Task: estimate the DFT (LDA) result for potassium tellurate(IV) (K2TeO3) [Cc].
Answer: computed band gap 3.19 eV

Task: estimate the DFT-r2SCAN result for molybdenum dinitride (MoN2) [P-6m2] ((0001) plane strained biaxially by -3%).
Answer: energy relative to the unstrained cell 38.54 meV/atom and mean in-plane stress, positive in tension -22.32 GPa

Task: estimate the PET-OMat-S (machine-learned potential) result for TiCoIrAl [Pmmm].
Answer: volume 13.7 Å³ per atom

Q: What does DFT-PBEsol give for Ti6BAs2 [P-62m]?
A: The volume is 14.4 Å³ per atom.

Q: What does DFT (LDA) give for Ti2TaMo3 [P4mm]?
A: The formation energy is -0.13 eV per atom.

Q: What does TM give for TaMoSi4C6 [P3m1]?
A: The density of states within about 0.4 eV of the Fermi level is 0.323 states/eV per atom.

Task: estimate the DFT-r2SCAN result for dipotassium cyanamide (K2CN2) [C2/m].
Answer: volume 17.9 Å³ per atom

Q: What does DFT-r2SCAN give for V4CN3 [Cmm2]?
A: The electron-phonon coupling constant λ is 0.360 and the electrons' mean free path at 300 K is 4.099 nm.

Q: What does DFT-HSE06 give for GaAl3BAs5 [R3m] (-2.25% biaxial strain in the (0001) plane)?
A: The computed smallest direct gap is 1.052 eV, the energy relative to the unstrained cell is 12.22 meV/atom and the mean in-plane stress, positive in tension is -4.262 GPa.

Task: estimate the optB86b-vdW result for BiGaSeO6 [P312].
Answer: hole mass (harmonic mean over directions) 0.598 m_e

Task: estimate the AM05 result for Y2NBi [P4/nmm] ((110) plane strained biaxially by +1%).
Answer: computed band gap 0.00 eV

Task: estimate the DFT-PBEsol result for SrAl4O7 [C2/c] (+2% biaxial strain in the (001) plane, other dimensions held).
Answer: energy relative to the unstrained cell 7.821 meV/atom and mean in-plane stress, positive in tension 4.566 GPa

Q: What does DFT-r2SCAN give for HfSnGe2O8 [Cmmm]?
A: The hole mass (harmonic mean over directions) is 1.561 m_e.

Task: estimate the rMS-RPBEl result for CaZn2GaAl [Imm2] (remark: doubtful: it includes the strain energy of another functional's geometry).
Answer: formation energy -0.32 eV per atom

Q: What does DFT-r2SCAN give for NiC2N2SeS [Cm] (+3% strain along the [010] axis, no transverse cell relaxation)?
A: The net magnetic moment is 0.29 μB per atom.

Task: estimate the DFT (LDA) result for SbSeCl [C2/m] (remark: without LO-TO splitting).
Answer: highest zone-center phonon frequency 223 cm⁻¹

Task: estimate the r2SCAN+rVV10 result for Ti3Ge [Pm-3m].
Answer: volume 15.8 Å³ per atom

Task: estimate the SevenNet-l3i5+D3(BJ) (machine-learned potential) result for mazorite (Ba3P2O8) (strained +2.25% in shear between [1-100] and [11-20]).
Answer: energy relative to the unstrained cell 0.721 meV/atom and shear stress 0.690 GPa

Task: estimate the DFT-PBEsol result for ordered Cs0.5Rb1.5Se [P-4m2].
Answer: hole mass (harmonic mean over directions) 1.996 m_e, shear modulus (Hill average) 6.34 GPa, Young's modulus (Hill average) 16.65 GPa, elastic constant C11 23.13 GPa and elastic constant C12 12.10 GPa

Task: estimate the PBEsol+SOC result for CuNiGe3O8 [Cm] (-2.25% biaxial strain in the (100) plane).
Answer: net magnetic moment 0.23 μB per atom

Task: estimate the DFT-HSE06 result for HfTiCu [I4mm] (-3% axial strain in the [100] direction).
Answer: density of states within about 0.2 eV of the Fermi level 0.342 states/eV per atom, mean Fermi velocity 4.612 10⁵ m/s, energy relative to the unstrained cell 7.685 meV/atom and uniaxial stress, positive in tension -5.069 GPa

Task: estimate the DFT-PBEsol result for BaPbBO3Br [P3] (+2.4% biaxial strain in the (0001) plane, other dimensions held).
Answer: energy relative to the unstrained cell 7.125 meV/atom and mean in-plane stress, positive in tension 2.041 GPa

Q: What does rVV10 give for 1T-tantalum disulphide [P-3m1] (remark: without LO-TO splitting)?
A: The highest zone-center phonon frequency is 360 cm⁻¹.
Experimentally, TaS2 (2H, P63/mmc) has a highest zone-centre phonon of 404 cm⁻¹ (single crystal, 300 K, Raman spectroscopy).

Q: What does DFT-HSE06 give for bismuth sesquioxide (Bi2O3) [R-3c]?
A: The computed band gap is 3.13 eV.
Experiment gives Bi2O3 (phase not stated) a band gap of 2.8 eV (n-type).

Task: estimate the DFT-HSE06 result for CaZrHf2O7 [C2] (ε_biax = +2% in the (001) plane, all other strains zero).
Answer: computed smallest direct gap 6.157 eV, energy relative to the unstrained cell 10.95 meV/atom and mean in-plane stress, positive in tension 5.476 GPa

Task: estimate the WC result for Ti4Ni4In2BiSb [I-4].
Answer: volume 17.3 Å³ per atom

Task: estimate the BEEF-vdW result for Li3SbSe3S [Cm].
Answer: volume 24.9 Å³ per atom

Task: estimate the optB86b-vdW result for NbZn2Al [P4/mmm].
Answer: density of states within about 0.2 eV of the Fermi level 0.238 states/eV per atom and mean Fermi velocity 6.530 10⁵ m/s

Task: estimate the r2SCAN+D3(BJ)+SOC result for BaMnSi [P4/nmm].
Answer: net magnetic moment 1.22 μB per atom

Task: estimate the DFT-r2SCAN result for GaAl3N3As [Amm2] (using the GaAl3N3P cell parameters).
Answer: mean distance to the nearest neighbour 1.981 Å and mean distance from the As site to its 4 nearest neighbours 2.245 Å

Task: estimate the DFT (LDA) result for ordered SnS0.2Se0.6Te0.2 [R3m] (+0.75% axial strain in the [0001] direction).
Answer: energy relative to the unstrained cell 0.166 meV/atom and uniaxial stress, positive in tension 0.247 GPa

Q: What does DFT-PBEsol give for HfMnPt2 [I4/mmm]?
A: The volume is 15.6 Å³ per atom.